Simulation summary

Measurements on MoSi2 (I4/mmm) at ambient pressure find a volume of 13.42 Å³/atom (diffraction). Within PBEsol, α-MoSi2 in I4/mmm (at 8 GPa) is found to have a mean atomic volume of 12.8 A^3/atom.
Within PBEsol, Zn2SbI in P-6m2, hexagonal (at 0.5 GPa) is found to have a mean atomic volume of 24.2 A^3/atom.
Within rVV10, Sc5InN5Sb in P3m1, trigonal is found to have a mean atomic volume of 17.0 A^3/atom.
Within r2SCAN, InCu2ScO4 in P-3m1, trigonal is found to have a mean atomic volume of 13.2 A^3/atom.
Within PET-MAD-S 1.6 (machine-learned potential), ordered Cd0.5Zn0.5Se in P3m1, trigonal (+0.5% biaxial strain in the (0001) plane) is found to have a mean atomic volume of 25.9 A^3/atom.
Within PBE+D3(BJ), MoW2NbSe8 in Pmm2, orthorhombic is found to have a mean atomic volume of 20.0 A^3/atom.
Measurements on unstrained LiNbO3 (R-3c) find a volume of 10.29 Å³/atom (diffraction). paraelectric LiNbO3 in R-3c (+3% biaxial strain in the (0001) plane) was studied in rev-vdW-DF2, where its mean atomic volume equals 11.3 A^3/atom.
Ga7P5As2 in R3m, rhombohedral (-1.5% biaxial strain in the (10-10) plane) was studied in revPBE+D3, where its mean atomic volume equals 21.2 A^3/atom.
Ba2ScTaO6 in P4/mmm was studied in PBE, where its mean atomic volume equals 14.3 A^3/atom.
ZnHgMgTe3 in Imm2, orthorhombic was studied in PBEsol, where its mean atomic volume equals 31.8 A^3/atom.
Within SevenNet-0 (machine-learned potential), Ge5Si3 in P3m1 (+0.8% uniaxial strain along [1-100]) is found to have a mean atomic volume of 22.4 A^3/atom.
Within PBEsol, AlGa4P2As3 in I-4m2, tetragonal is found to have a mean atomic volume of 21.6 A^3/atom.
Within MACE-MPA-0 (machine-learned potential), NaAu4Bi2 in R-3m is found to have a mean atomic volume of 23.1 A^3/atom.
Ge3C in P6_3mc, hexagonal (+1.5% biaxial strain in the (0001) plane) was studied in PBE, where its mean atomic volume equals 18.3 A^3/atom.
Experimentally, unstrained CdCO3 (R-3c) has a volume of 11.39 Å³/atom (diffraction). Within RPBE, otavite (CdCO3) in R-3c (+3% biaxial strain in the (0001) plane) is found to have a mean atomic volume of 12.8 A^3/atom.
Within RPBE, AlGaIn2O6 in P-6m2, hexagonal (at 9 GPa) is found to have a mean atomic volume of 11.4 A^3/atom.
BaO6BrCl in Cc, monoclinic was studied in PBEsol, where its mean atomic volume equals 17.6 A^3/atom.
Within PBE, PTaC2 in P3m1, trigonal is found to have a mean atomic volume of 14.6 A^3/atom.
Cs2CoAsI in Ima2 was studied in PET-OMat-S (machine-learned potential), where its mean atomic volume equals 40.1 A^3/atom.
Within PBE, GaInPSb in P3m1, trigonal (+1% biaxial strain in the (0001) plane) is found to have a mean atomic volume of 28.5 A^3/atom.
Within PBE, BiNi2InSb2 in R3m, rhombohedral is found to have a mean atomic volume of 22.4 A^3/atom.
Within PET-OMat-S (machine-learned potential), VNbN2 in Pmm2, orthorhombic (+1.5% biaxial strain in the (001) plane) is found to have a mean atomic volume of 10.1 A^3/atom.
AlGaIn2S5O in Cm, monoclinic (-3.6% uniaxial strain along [010]) was studied in r2SCAN, where its mean atomic volume equals 18.9 A^3/atom.
Co3Ir in Cmmm, orthorhombic was studied in SevenNet-l3i5 (machine-learned potential), where its mean atomic volume equals 11.7 A^3/atom.